T′-Nd2CuO4 (I4/mmm) | r²SCAN (remark: doubtful: it includes the strain energy of another functional's geometry) | ΔHf: -2.76 eV atom⁻¹
La2Pd3IrSn4 (P4mm) | r²SCAN (remark: doubtful: it includes the strain energy of another functional's geometry) | ΔHf: -0.85 eV atom⁻¹
Ge7C (Amm2) | PBEsol | ΔHf: 0.33 eV atom⁻¹
ordered Hf0.5Zr0.5O2 (R-3m) | PBEsol | ΔHf: -3.57 eV atom⁻¹
InGaAlSb3 (Cm), space group Cm (form 1) before optimization | PBEsol | ΔHf: -0.09 eV atom⁻¹
La2FeAlO6 (P4/mmm) | PBE (remark: doubtful: it includes the strain energy of another functional's geometry) | ΔHf: -2.82 eV atom⁻¹
Mg2Pt (P6_222) | PET-OMat-S (machine-learned potential) | ΔHf: -0.68 eV atom⁻¹; vs experiment: Mg2Pt (I4/mcm): formation enthalpy -0.6758 eV/atom (powder, 298 K, solution calorimetry in tin)
CdMn3Te4 (P-3m1) | PBEsol (remark: not the ground state) | ΔHf: -0.04 eV atom⁻¹
Sb4S3Te3 (Cm) | PBE+D3(BJ) | ΔHf: -0.20 eV atom⁻¹
Co3CdN (Pm-3m) | SevenNet-0 (machine-learned potential) | ΔHf: 0.00 eV atom⁻¹
Ga5AlN5P (P3m1) | PET-OMAD-S (machine-learned potential) | ΔHf: -0.59 eV atom⁻¹
Mn3PtNi8 (C2/m) | MACE-MPA-0 (machine-learned potential) | ΔHf: -0.16 eV atom⁻¹
GaAl4P4As (R3m) | SCAN (remark: doubtful: it includes the strain energy of another functional's geometry) | ΔHf: -0.66 eV atom⁻¹
Si2GeSb4 (P2_1/m) | PBEsol | ΔHf: 0.35 eV atom⁻¹
NdZn2Si2 (I4/mmm) | PBEsol | ΔHf: -0.46 eV atom⁻¹
Mg3EuGe3 (Cmcm) | PBE+U | ΔHf: -0.38 eV atom⁻¹
ordered In0.5Ga0.5AlSe3 (P-3m1) | PBE (remark: doubtful: it includes the strain energy of another functional's geometry) | ΔHf: -0.53 eV atom⁻¹
ordered In0.2Ga0.8As (I-4m2) | LDA (remark: doubtful: it includes the strain energy of another functional's geometry) | ΔHf: -0.30 eV atom⁻¹
Rb2KNi3F9 (P4/mmm) | PBE+U | ΔHf: -2.65 eV atom⁻¹
Al2NP (P3m1) | r²SCAN (remark: doubtful: it includes the strain energy of another functional's geometry) | ΔHf: -0.53 eV atom⁻¹
Ba2SnTiO6 (Fm-3m) | MACE-MPA-0 (machine-learned potential) | ΔHf: -2.78 eV atom⁻¹
ordered Mg0.25Hg0.25Zn0.5S (P3m1) | PBEsol (remark: doubtful: it includes the strain energy of another functional's geometry) | ΔHf: -0.77 eV atom⁻¹
LaBiAl2O6 (P-3m1) | PBEsol | ΔHf: -2.54 eV atom⁻¹
NbHfGa6 (C2/m) | PET-MAD-S 1.6 (machine-learned potential) | ΔHf: -0.38 eV atom⁻¹